First-principles data

Within mTASK, CdZn2SeTe2 (P2) is found to have a calculated band gap of 1.3 eV.

Within PBE0@PBE, HfZrGe2O8 (I-4, no. 82) is found to have a calculated band gap of 6.9 eV.

Ca2Pt3Rh intermetallic (R-3m, no. 166) was studied in DFT (PBEsol), where its basal-plane resistivity scaling figure of merit (ρ0λ) equals 17.59 10⁻¹⁶ Ω m², its product of resistivity and electron mean free path along the c direction equals 19.23 10⁻¹⁶ Ω m², its νH equals 0.294, its longitudinal wave velocity of the polycrystalline aggregate equals 4.579 km s⁻¹, its transverse sound velocity vt of the polycrystalline aggregate equals 2.474 km s⁻¹ and its elastic-constant Debye temperature TD equals 313.7 K.

In experiments on unstrained Cu2CdSnTe4 (I-42m), the highest zone-centre phonon is 196 cm⁻¹ (powder, Raman). Within r2SCAN meta-GGA, stannite Cu2CdSnTe4 (+0.75% [100] uniaxial strain) (remark: without LO-TO splitting) is found to have a highest Γ-point phonon frequency of 186 cm⁻¹.

Within r2SCAN meta-GGA, TiZn3 intermetallic (P4/mmm, no. 123) is found to have a product of resistivity and electron mean free path along the c direction of 11.75 10⁻¹⁶ Ω m².

Within HSE06 hybrid DFT, Sn2Mo2CGe3 (Pmm2, no. 25) (remark: doubtful: it relaxed to a cell whose proportions differ from the given one's by over 8%) is found to have a density of states within about 0.2 eV of the Fermi energy of 0.380 states/eV per atom.

Within HSE06 hybrid DFT, ZrMnCoGe (F-43m) (+3% biaxial strain in the (001) plane, other dimensions held) is found to have a calculated band gap of 1.0 eV.

B4AlSb3As2 (Imm2, no. 44) (+1.5% [001] uniaxial strain) was studied in r2SCAN meta-GGA, where its first-shell As bond distance (max.) equals 2.203 Å and its average transverse strain equals -0.321 %.

AgGa3 intermetallic (P4/mmm, no. 123) was studied in PET-OMat-S (machine-learned potential) (remark: without LO-TO splitting), where its highest Γ-point phonon frequency equals 144 cm⁻¹.

Na2MnSnS4 (I-4) (+3% biaxial strain in the (001) plane) was studied in DFT (PBEsol) (remark: doubtful: it relaxed to a cell whose proportions differ from the given one's by over 8%), where its total magnetic moment per atom equals 0.0 Bohr magnetons per atom.

GaAl3N2As2 (P3m1) (on the lattice of GaAl3N2P2) was studied in HSE06 hybrid DFT (remark: without LO-TO splitting), where its highest Γ-point phonon frequency equals 752 cm⁻¹.

RbCuTe (P63/mmc) was studied in r2SCAN meta-GGA, where its hole effective mass (harmonic mean over directions) equals 0.221 mₑ.

the lanthanum lutetium oxide La3LuO6 (P3m1, no. 156) (+1.2% [0001] uniaxial strain) was studied in DSH+SOC, where its calculated direct band gap equals 6.612 eV.

Hf3FeAl4 intermetallic (P4/mmm, no. 123) was studied in DFT (PBEsol), where its calculated band gap equals 0.0 eV.

Within HSE06 hybrid DFT, orthorhombic copper germanium selenide (-0.5% equibiaxial strain in (001)) is found to have an E_strained − E_unstrained of 0.264 meV per atom and a mean in-plane stress (negative in compression) of -0.394 GPa.

Within DFT (PBEsol), Al2PAs (Pmc21) (+1.5% uniaxial strain along [100], other dimensions held) is found to have an E_strained − E_unstrained of 2.035 meV per atom and an applied uniaxial stress (σ > 0 for tension) of 2.036 GPa.